Simulation summary

Within DFT-LDA, BaSc2HfO6 (P4/mmm) is found to have a calculated band-gap energy of 1.47 eV. AgCuAl2 (Pmm2) (under uniaxial strain of +1.5% in the [001] direction) was studied in PBE+D4, where its calculated band-gap energy equals 0.00 eV. Within hybrid DFT (HSE06), BaPbSn2O6 (Amm2) is found to have a calculated band-gap energy of 2.73 eV. Within mBJ, LiNbWO6 (R3) is found to have a calculated band-gap energy of 3.57 eV. Within TASK, CuAlCr4S8 (F-43m) (under an applied pressure of 12 GPa) is found to have a calculated band-gap energy of 0.99 eV. RbNaO (P4/nmm) was studied in DFT (r2SCAN), where its calculated band-gap energy equals 1.31 eV. CdI2-type hafnium disulfide (biaxial ε∥ = +1.5%, (0001) plane) was studied in GW (G0W0@PBE), where its calculated band-gap energy equals 1.93 eV. Experiment gives unstrained HfS2 (1T octahedral layered, P-3m1) a band gap of 1.96 eV. Within PBE+D4, Mg7La (P4/mmm) (biaxial ε∥ = +1%, (001) plane) is found to have a calculated band-gap energy of 0.00 eV.